Simulation summary

Crystal	Space group	System	Method	Remark	Calculated smallest direct gap [eV]	experiment
gallium arsenide (GaAs)	-	-	r²SCAN0	-	2.32	band gap 1.42 eV (cubic, direct)
Ho-211 (BaHo2CuO5)	-	-	r²SCAN0	4f levels left out	5.27	-
TlBiS2	R-3m	-	r²SCANh	-	1.11	band gap 0.4 eV
orthorhombic barium bromide	Pnma	-	vdW-DF-cx	-	4.17	-
In2Te3	Imm2	on the r2SCAN+rVV10 structure	LC-ωPBE	-	5.30	In2Te3 (F-43m): smallest direct gap 1.14 eV (298 K)
cubic silicon pyrophosphate	Pa-3	-	r²SCANh	-	7.77	-
red bronze KMo3O9	C2/m	-	vdW-DF3-opt2	-	0.73	-
orthorhombic PdSe2	Pbca	on the r2SCAN+rVV10 structure	HSE06 with spin-orbit coupling	-	1.24	-
scheelite-type PbWO4	I41/a	on the r2SCAN structure	PBE0	-	5.27	band gap 3.9 eV (scheelite)
CsTbCdSe3	Cmcm	-	PBE+D3	4f levels left out	2.12	band gap 2.67 eV (single crystal, (010) face)
cubic perovskite cesium lead chloride	-	-	r²SCAN-L	-	2.44	-
rock-salt CaSe	Fm-3m	on the r2SCAN+rVV10 structure	CAM-B3LYP	-	6.94	smallest direct gap 4.9 eV (NaCl type, single crystal, 2 K, direct gap at X point)
zircon-type yttrium arsenate	I4_1/amd	-	r²SCANh	-	5.94	-
CsSbSe2	P21/c	-	B3LYP	-	2.40	-
barium pentatitanate (BaTi5O11)	P2_1/c	-	PBE0	-	5.13	-
antifluorite magnesium stannide	Fm-3m	-	HSE06+D3	-	2.34	smallest direct gap 1.2 eV
BN	F-43m	-	r²SCANh	-	10.50	BN (hexagonal (h-BN), P63/mmc): smallest direct gap 6.4 eV (film, 300 K, photocurrent spectroscopy)
Cs3Cu2I5	Pnma	on the r2SCAN+rVV10 structure	HSE06 with spin-orbit coupling	-	3.68	band gap 3.8 eV (single crystal)
monoclinic GaTe	C2/m	-	PBE0	-	2.62	band gap 1.69 eV (298 K)
rhombohedral bismuth telluride	-	on the r2SCAN+rVV10 structure	DD-RSH-CAM	-	0.71	smallest direct gap 0.18 eV
Y3Sc2Al3O12 garnet	-	on the r2SCAN structure	r²SCAN with spin-orbit coupling	-	4.96	band gap 6.0 eV (garnet, 298 K)
Na3WO4Cl	P4/nmm	-	r²SCAN+rVV10, corrected for spin-orbit coupling	-	5.28	-
cubic BaTiO3	Pm-3m	-	optB86b-vdW	-	1.91	band gap 3.41 eV (thermal gap from high-temperature equilibrium conductivity (above 600 C), conductivity minimum vs PO2)
EuZnGeS4	Fddd	-	PBE0	-	1.99	EuZnGeS4 (orthorhombic, Fdd2): band gap 2.26 eV (single crystal)